Calculated properties

crystal; space group; case; measured; method; longitudinal wave speed cL in a polycrystal [km/s]; S-wave velocity of the polycrystalline material [km/s]; θD from elastic constants [K]
rock-salt NaF; Fm-3m; -; longitudinal speed of sound 5.666 km/s (isotropic speed), transverse speed of sound 3.33 km/s (cubic, single crystal, 298 K), Debye temperature 492 K (NaCl structure, 298 K, from elastic constants); PBEsol; 5.747; 3.383; 482.3
PdRh₃; Pm3̄m; -; -; PBEsol; 5.961; 3.215; 445.4
rock-salt KCl; Fm-3m; -; longitudinal speed of sound 3.947 km/s (rock salt, single crystal, 298 K, Hill average of single-crystal elastic constants, ultrasonic pulse), transverse speed of sound 2.17 km/s (from the shear modulus and density), Debye temperature 227 K (298 K, calorimetric, room temperature fit); PBE; 3.877; 2.200; 228.1
zinc-blende GaP; F-43m; +0.5% biaxial strain in the (001) plane; "unstrained GaP (F-43m): longitudinal speed of sound 6.3 km/s, transverse speed of sound 3.75 km/s; unstrained GaP (zincblende, F-43m): Debye temperature 445 K"; PBEsol; 6.091; 3.572; 432.9
In₃BP₄; P4̄3m; -; -; PET-OMAD-S (machine-learned potential); 5.319; 2.898; 347.9
B3 beryllium telluride; -; -; -; PET-OMAD-S (machine-learned potential); 4.624; 2.740; 321.9
Al₄As₃P; P4̄3m; -; -; PET-OMAD-S (machine-learned potential); 5.960; 3.314; 390.7
ScAlN2; P3m1; -4.5% biaxial strain in the (0001) plane; -; PBEsol; 8.780; 3.999; 590.3